Calculated properties

With HSE06, we obtain for tetragonal Cu2HgTiS4 [I-42m, No. 121] (+2.25% [100] uniaxial strain) a cell length c of 10.63 angstrom, a crystal density of 5.107 g/cc, an average nearest-neighbor distance of 2.325 angstrom, a d_min(Hg–first shell) of 2.559 angstrom, a maximum distance from Hg to its first-shell neighbors of 2.559 angstrom and an average strain perpendicular to the loading direction of -0.935 %.
Calculations on orthorhombic Fe2PdNi5 [Pmmm, No. 47] with r2SCAN yield a magnetic moment per atom of 1.27 μB per atom.
Calculations on rhombohedral Ta4B3P [R-3m, No. 166] with PET-MAD-S 1.6 (machine-learned potential) yield a G_Hill of 143.6 GPa, an aggregate Young's modulus Y (VRH) of 353.6 GPa, an elastic modulus C11 of 406.9 GPa, an elastic modulus C12 of 108.7 GPa, an elastic modulus C13 of 148.9 GPa and an elastic modulus C33 of 348.4 GPa.
With HSE06+D3, we obtain for triclinic C14H8Fe2N6O4S4 [P-1, No. 2] (8 GPa) a length of lattice vector a of 7.206 angstrom, a unit-cell parameter b of 7.882 angstrom, a cell length c of 7.858 angstrom, a crystal density of 2.499 g/cc, an average nearest-neighbor distance of 1.253 angstrom and a d_min(Fe–first shell) of 1.730 angstrom. As measured, C14H8Fe2N6O4S4 (P-1) has a = 7.395, b = 8.274, c = 9.153 Å (single crystal, 273 K, single-crystal X-ray diffraction, on the paper's own axes).
With r2SCAN, we obtain for Cu2ZnSnS4 [I-4] a mean atomic volume of 19.8 A^3/atom. Experiment gives it a volume of 20.02 Å³/atom (293 K, diffraction).
Calculations on trigonal ordered ZnS0.5Se0.25Te0.25 [P3m1, No. 156] (-1% [0001] uniaxial strain) with PBEsol yield a me* of 0.13 mₑ.
With r2SCAN, we obtain for trigonal SrMoTeO6 [P312, No. 149] a harmonic average of the effective mass of holes over crystal directions of 1.506 mₑ.
With N12, we obtain for triclinic RuTeCl [P-1, No. 2] (ordered P-1 structure with 62% unlike-atom pairs) (remark: doubtful: it includes the strain energy of another functional's geometry) a heat of formation of -0.16 eV/atom.
Calculations on orthorhombic ordered SnSe0.5Te0.5 [Pmn2_1, No. 31] with evGW@r²SCAN yield a calculated smallest direct gap of 1.169 eV.
Calculations on Mg8Ag6AlSn [I4/mmm] with PBEsol yield a heat of formation of -0.19 eV/atom.
With PBEsol, we obtain for orthorhombic IrRh2Co2Pt3 [Fmmm, No. 69] a heat of formation of -0.01 eV/atom.
With r2SCAN, we obtain for tetragonal Hf4MnPd3 [P4/mmm, No. 123] (at the lattice parameters of Ti4MnPd3) an average nearest-neighbor distance of 2.676 angstrom and a mean radius of the first coordination shell around the hafnium site of 2.784 angstrom.
With r2SCAN, we obtain for ScZr3Cu4 [P4/mmm] a length of lattice vector a of 3.243 angstrom, a cell length c of 13.08 angstrom, a crystal density of 6.916 g/cc and an average nearest-neighbor distance of 2.813 angstrom.
Calculations on cubic KNbO3 [Pm-3m, No. 221] (+1% strain along the [001] axis, no transverse cell relaxation) with r²SCAN+D3(BJ)-ATM yield a ΔE vs. the undeformed cell of 1.655 meV atom⁻¹ and a uniaxial stress (tension positive) of 4.104 GPa.
Calculations on hexagonal Li2NbVS4 [P-6m2, No. 187] with PET-OMat-S (machine-learned potential) (remark: without LO-TO splitting) yield an ω_max(Γ) of 411 cm-1.
With r²SCAN+D3(BJ), we obtain for TiTe3 [P21/m] (+3% uniaxial strain along [100]) (remark: doubtful) a ΔE vs. the undeformed cell of 5.551 meV atom⁻¹.